DFT results

wurtzite AlSb (P63mc), -0.75% biaxial strain in the (0001) plane
functional: r2SCAN meta-GGA
cell parameter a: 4.327 Å
lattice parameter c: 7.207 Å
volumetric mass density: 4.228 g/cm3
⟨dNN⟩: 2.662 Å
shortest Sb–neighbor distance in the first coordination shell: 2.662 Å
distance from antimony to the furthest atom in its first coordination sphere: 2.683 Å
measured: unstrained AlSb (zincblende, F-43m): density = 4.22 g/cm³

ordered LiCl₀.₅Br₀.₅ (No. 115), under 2 GPa
functional: r2SCAN meta-GGA
cell parameter a: 3.922 Å
lattice parameter c: 5.472 Å
volumetric mass density: 2.549 g/cm3
⟨dNN⟩: 2.362 Å
shortest Br–neighbor distance in the first coordination shell: 2.454 Å
distance from bromine to the furthest atom in its first coordination sphere: 2.454 Å

epsilon-FeSi-type NiSi, uniaxial strain ∥ [111]: +1.2%
functional: r2SCAN meta-GGA
cell parameter a: 4.471 Å
volumetric mass density: 6.449 g/cm3
⟨dNN⟩: 2.337 Å
shortest Si–neighbor distance in the first coordination shell: 2.332 Å
distance from silicon to the furthest atom in its first coordination sphere: 2.431 Å
strain averaged over the two transverse directions: -0.390 %
measured: unstrained NiSi (Pnma): density = 5.99 g/cm³

OF₂ (No. 141)
functional: HSE06+D3
remark: doubtful: two programs disagree under rVV10
cell parameter a: 7.291 Å
lattice parameter c: 7.798 Å
⟨dNN⟩: 1.392 Å
shortest F–neighbor distance in the first coordination shell: 1.392 Å
distance from fluorine to the furthest atom in its first coordination sphere: 1.392 Å

MgZnSn (No. 186)
functional: GGA-PBEsol
cell parameter a: 4.476 Å
lattice parameter c: 7.213 Å
volumetric mass density: 5.529 g/cm3
⟨dNN⟩: 2.750 Å

Ba₃SrN₄I₂ (No. 1)
functional: r2SCAN meta-GGA
cell parameter a: 4.397 Å
lattice parameter b: 7.300 Å
lattice parameter c: 8.607 Å
volumetric mass density: 5.118 g/cm3
⟨dNN⟩: 2.226 Å

AlB₂P₃ (No. 156)
functional: HSE06 hybrid DFT
cell parameter a: 3.393 Å
lattice parameter c: 8.593 Å
volumetric mass density: 2.743 g/cm3
⟨dNN⟩: 2.023 Å
shortest Al–neighbor distance in the first coordination shell: 2.227 Å
distance from aluminum to the furthest atom in its first coordination sphere: 2.371 Å

GaAl₂As₂Sb (No. 119)
functional: r2SCAN meta-GGA
cell parameter a: 4.133 Å
lattice parameter c: 17.54 Å
volumetric mass density: 4.382 g/cm3
⟨dNN⟩: 2.508 Å
shortest Al–neighbor distance in the first coordination shell: 2.483 Å
distance from aluminum to the furthest atom in its first coordination sphere: 2.625 Å

Nb₃Co₂Cu (No. 164), uniaxial strain ∥ [11-20]: +2%
functional: r2SCAN meta-GGA
cell parameter a: 4.291 Å
lattice parameter c: 5.313 Å
volumetric mass density: 8.901 g/cm3
⟨dNN⟩: 2.538 Å
shortest Cu–neighbor distance in the first coordination shell: 2.657 Å
distance from copper to the furthest atom in its first coordination sphere: 2.889 Å

AgHg2BSe4 (I-4), +0.8% biaxial strain in the (001) plane
functional: r2SCAN meta-GGA
cell parameter a: 5.855 Å
lattice parameter c: 11.32 Å
volumetric mass density: 7.151 g/cm3
⟨dNN⟩: 2.306 Å
shortest Hg–neighbor distance in the first coordination shell: 2.675 Å
distance from mercury to the furthest atom in its first coordination sphere: 2.748 Å

Cr3Si-type Ti₃Pt, under 1.5 GPa
functional: r2SCAN meta-GGA
cell parameter a: 5.008 Å
volumetric mass density: 8.957 g/cm3
⟨dNN⟩: 2.578 Å
shortest Ti–neighbor distance in the first coordination shell: 2.504 Å
distance from titanium to the furthest atom in its first coordination sphere: 3.067 Å
volume change: -0.865 %
measured: Ti3Pt (A15, Pm-3n) at ambient pressure: a = 5.033 Å

MgCd3S3Se (P3m1), at 1 GPa
functional: HSE06 hybrid DFT
cell parameter a: 4.153 Å
lattice parameter c: 13.51 Å
volumetric mass density: 4.417 g/cm3
⟨dNN⟩: 2.527 Å
shortest Mg–neighbor distance in the first coordination shell: 2.488 Å
distance from magnesium to the furthest atom in its first coordination sphere: 2.570 Å

2H-AlN
functional: r2SCAN meta-GGA
cell parameter a: 3.105 Å
lattice parameter c: 4.975 Å
volumetric mass density: 3.277 g/cm3
⟨dNN⟩: 1.887 Å
shortest Al–neighbor distance in the first coordination shell: 1.887 Å
distance from aluminum to the furthest atom in its first coordination sphere: 1.899 Å
measured: a = 3.112 Å (wurtzite), density = 3.3 g/cm³ (ceramic, AlN > 97%)

Y₃NiAg₂ (No. 123)
functional: GGA-PBEsol
cell parameter a: 3.470 Å
lattice parameter c: 10.69 Å
volumetric mass density: 6.977 g/cm3
⟨dNN⟩: 3.004 Å

Zr₄PdAu (No. 123)
functional: r2SCAN meta-GGA
cell parameter a: 3.315 Å
lattice parameter c: 11.24 Å
volumetric mass density: 8.983 g/cm3
⟨dNN⟩: 2.942 Å

Sc₄HfTiIr₆ (No. 12), (100) in-plane biaxial strain of -0.5%
functional: r2SCAN meta-GGA
cell parameter a: 8.851 Å
lattice parameter b: 6.779 Å
lattice parameter c: 6.904 Å
volumetric mass density: 13.18 g/cm3
⟨dNN⟩: 2.733 Å
shortest Sc–neighbor distance in the first coordination shell: 2.760 Å

Pb2SnS2Se (I4/mmm)
functional: r2SCAN meta-GGA
cell parameter a: 4.234 Å
lattice parameter c: 17.97 Å
volumetric mass density: 6.972 g/cm3
⟨dNN⟩: 2.966 Å

ScSbNi₂O₆ (No. 146), (11-20) in-plane biaxial strain of -0.5%
functional: HSE06 hybrid DFT
remark: not the ground state
cell parameter a: 5.153 Å
lattice parameter c: 13.96 Å
volumetric mass density: 5.869 g/cm3
⟨dNN⟩: 1.999 Å
shortest Ni–neighbor distance in the first coordination shell: 2.032 Å
distance from nickel to the furthest atom in its first coordination sphere: 2.149 Å
measured: unstrained ScSbNi2O6 (R3): a = 5.163, c = 14.008 Å (powder, 20 K, synchrotron X-ray diffraction)

Ga₂Al₂As₃Sb (No. 35)
functional: HSE06 hybrid DFT
cell parameter a: 8.206 Å
lattice parameter b: 8.212 Å
lattice parameter c: 5.800 Å
volumetric mass density: 4.587 g/cm3
⟨dNN⟩: 2.497 Å
average bond length from As to its 4 closest atoms: 2.486 Å

Tl2Ga2Se3Te (R3m), +1.6% biaxial strain in the (0001) plane
functional: r2SCAN+D3(BJ)
cell parameter a: 4.085 Å
lattice parameter c: 49.22 Å
volumetric mass density: 6.393 g/cm3
⟨dNN⟩: 2.617 Å
shortest Tl–neighbor distance in the first coordination shell: 2.706 Å
distance from thallium to the furthest atom in its first coordination sphere: 2.837 Å

ordered Si₀.₅Sn₀.₂₅Ge₀.₂₅ (No. 42)
functional: r2SCAN meta-GGA
cell parameter a: 4.052 Å
lattice parameter b: 9.713 Å
lattice parameter c: 10.34 Å
volumetric mass density: 4.040 g/cm3
⟨dNN⟩: 2.450 Å
average bond length from Sn to its 4 closest atoms: 2.610 Å

RbKHgO₂ (No. 107)
functional: r2SCAN meta-GGA
cell parameter a: 4.029 Å
lattice parameter c: 14.20 Å
volumetric mass density: 5.148 g/cm3
⟨dNN⟩: 2.278 Å

Nb2WMo (Fm-3m)
functional: r2SCAN meta-GGA
cell parameter a: 6.447 Å
volumetric mass density: 11.54 g/cm3
⟨dNN⟩: 2.792 Å

B₃NP₂ (No. 44), uniaxial strain ∥ [010]: +3%
functional: r2SCAN meta-GGA
cell parameter a: 3.008 Å
lattice parameter b: 9.307 Å
lattice parameter c: 4.212 Å
volumetric mass density: 3.052 g/cm3
⟨dNN⟩: 1.734 Å
shortest B–neighbor distance in the first coordination shell: 1.605 Å